First-principles data

Calculations on LiTaSe2 (P-6m2) with PBE0-1/3 yield a calculated band gap of 1.9 eV.
Calculations on Mg2ZnCdSe4 (Cm, monoclinic) with DFT (PBEsol) yield a static dielectric constant of 9.
Calculations on Hf2V2C3 (I4/mmm, tetragonal) with r2SCAN meta-GGA yield a density of states within about 0.2 eV of the Fermi level of 0.694 states/eV per atom.
With r2SCAN+rVV10, we obtain for HfZrSnTe6 (P3m1, trigonal) a formation energy of -0.7 eV/atom.
Calculations on FeCoSi2 (P4/mmm, tetragonal) with DFT (PBEsol) (remark: without LO-TO splitting) yield a highest zone-center phonon frequency of 378 cm-1.
With r2SCAN+D3(BJ), we obtain for WHfMo2S8 (P-6m2, hexagonal) a formation energy of -1.1 eV/atom.
With HSE06+D3(BJ), we obtain for GeBiTe3 (R-3) (+4.5% uniaxial strain along [1-100]) a calculated smallest direct gap of 0.461 eV, an energy relative to the unstrained cell of 8.778 meV/atom and a uniaxial stress, positive in tension of 1.948 GPa.
With HSE06 hybrid DFT, we obtain for BaHfV2O8 (P-3m1, trigonal) a lattice constant a of 5.613 Å, a lattice constant c of 7.316 Å, a density of 4.539 g/cm³ and a mean distance to the nearest neighbour of 1.810 Å.
Calculations on VPt5 (Cmmm, orthorhombic) (on the lattice of TiPt5) with r2SCAN meta-GGA (remark: without LO-TO splitting) yield a highest zone-center phonon frequency of 213 cm-1.
Calculations on GeSi2 (I4_1/amd, tetragonal) (-1% uniaxial strain along [100]) with Tersoff (force field) yield a volume of 21 Å³/atom.
Calculations on TaS2 (R-3m, rhombohedral) (-2.4% biaxial strain in the (0001) plane) with DFT-LDA (remark: without LO-TO splitting) yield a highest zone-center phonon frequency of 396 cm-1. In experiments on unstrained TaS2 (2H, P63/mmc), the highest zone-centre phonon is 400 cm⁻¹ (Raman spectroscopy).
Calculations on Cu2Ga (P-3m1, trigonal) with DFT (PBEsol) yield a formation energy of -0.1 eV/atom.
Calculations on Au3Ag2Sn (R32, rhombohedral) with HSE06 hybrid DFT yield a lowest optical phonon at the zone centre (negative if imaginary) of 47.07 cm⁻¹.
Calculations on YSF (Pnma, orthorhombic) (-1% biaxial strain in the (001) plane) with r2SCAN+D3(BJ) yield a lowest optical phonon at the zone centre (negative if imaginary) of 38.66 cm⁻¹, a mean electronic relative permittivity of 4.221 and a long-wavelength refractive index (mean over directions) of 2.054.
With r2SCAN+D3(BJ), we obtain for Al5As4Sb (R3m, rhombohedral) a volume of 24 Å³/atom.
Calculations on ZnIn2Te2Se2 (C2, monoclinic) with B1WC yield a calculated band gap of 1.5 eV.
Calculations on Nb2Ni4Al3Ge3 (I4/mmm, tetragonal) (at 5 GPa) with DFT (PBEsol) yield a lowest optical phonon at the zone centre (negative if imaginary) of 94.58 cm⁻¹.
With MACE-MPA-0 (machine-learned potential), we obtain for Al2AsSb (R3m, rhombohedral) (+1% uniaxial strain along [0001]) an energy relative to the unstrained cell of 0.755 meV/atom and a uniaxial stress, positive in tension of 0.915 GPa.
Calculations on NaIrSeS (Cm) with HSE06 hybrid DFT yield a density of 7.086 g/cm³, a mean distance to the nearest neighbour of 2.538 Å, a mean distance from S to its 3 nearest neighbours of 2.423 Å and a mean distance from Se to its 3 nearest neighbours of 2.482 Å.
Calculations on PdRh2 (P-3m1, trigonal) with vdW-DF2 yield a density of states within about 0.2 eV of the Fermi level of 2.082 states/eV per atom and a mean Fermi velocity of 2.893 10⁵ m/s.
With r2SCAN meta-GGA, we obtain for ScPtZn (I4mm, tetragonal) a density of 10.19 g/cm³, a mean distance to the nearest neighbour of 2.749 Å, a lattice constant a of 3.422 Å, a lattice constant c of 8.503 Å and a mean distance from the Zn site to its 10 nearest neighbours of 2.817 Å.
With DFT (PBEsol), we obtain for WB2 (R-3m) (remark: without LO-TO splitting) a highest zone-center phonon frequency of 757 cm-1.
Calculations on RbPtO6Br (P312, trigonal) with r2SCAN meta-GGA yield a density of 5.381 g/cm³, a mean distance to the nearest neighbour of 1.966 Å, a lattice constant a of 5.040 Å, a lattice constant c of 6.404 Å and a mean distance from the Br site to its 6 nearest neighbours of 1.837 Å.
With r2SCAN+D3(BJ), we obtain for LiAgS (Pmn2_1, orthorhombic) a static dielectric constant of 11.
Calculations on Nb4Mn (I4/m, tetragonal) with DFT (PBEsol) yield a volume of 16 Å³/atom.
Calculations on Ti4CuC2Sb (P-6m2, hexagonal) with r2SCAN meta-GGA yield a density of states within about 0.2 eV of the Fermi level of 0.672 states/eV per atom.
With r2SCAN+rVV10, we obtain for ScGeTe3 (P-31m, trigonal) a formation energy of -0.8 eV/atom.
With PET-MAD-S 1.6+D3(BJ) (machine-learned potential), we obtain for NaIF6 (R-3) a formation energy of -2.0 eV/atom.
Calculations on Cs2PbF6 (P-3m1, trigonal) (at 3 GPa) with HSE06 hybrid DFT yield a calculated smallest direct gap of 5.936 eV.
Calculations on InGa3As2Sb2 (Amm2) (at 6 GPa) with r2SCAN+D4 yield a volume of 25 Å³/atom.
Calculations on TiMoSSe3 (P3m1, trigonal) (-0.8% biaxial strain in the (0001) plane) with HISS (remark: doubtful) yield a calculated band gap of 0.3 eV.
Calculations on BeZn2Te3 (P3m1, trigonal) (at 2 GPa) with HSE06 hybrid DFT yield a calculated smallest direct gap of 2.849 eV.